PBEsol, harmonic gives CsAlBr4 (Pnma) a lowest optical phonon at Γ (negative if imaginary) by PBEsol of -20 cm⁻¹, a highest phonon at Γ without the LO shift by PBEsol of 428 cm⁻¹, a lowest phonon among the waves that double the cell (negative if imaginary) by PBEsol of -17 cm⁻¹, a most imaginary phonon (negative, or 0 if there is none) by PBEsol of -20 cm⁻¹ and a top of the phonon spectrum by PBEsol of 434 cm⁻¹.
HSE06 predicts that orthorhombic InTlRb2H4 (Pmc2_1, No. 26) has a calculated least direct gap of 1.25 eV, a calculated band gap with spin-orbit coupling of 1.23 eV, a density of 4.20 g/cm³ and an energy above competing phases of 30 meV/atom.
r²SCAN predicts that Ca2Ir2Zn2B (I4/mmm) has a net magnetic moment of 0.00 μB per atom.
r²SCAN predicts that Li5Cu9Al2Si4 (P3m1) has a volume of 12.7 Å³ per atom.
PBE gives trigonal NiO2H2 (P-3m1, No. 164) a largest atomic moment of 1.57 μB, a magnetisation of 0.00 T and a lead of parallel spins over the best other order of -14 meV per magnetic atom. Measurements on it find an ordered moment of 2 μB (beta, brucite type, powder, for Ni, neutron diffraction).
PBE0 predicts that rhombohedral LuLiO2 (R-3m, No. 166) has a calculated band gap of 6.85 eV.
r2SCAN+U predicts that monoclinic CoRb3F6 (P2_1/c, No. 14) has a density of 3.90 g/cm³ and an energy above competing phases of -14 meV/atom.
PBE gives monoclinic Pb3IF5 (P2_1/m, No. 11) a net magnetic moment of 0.00 μB per atom.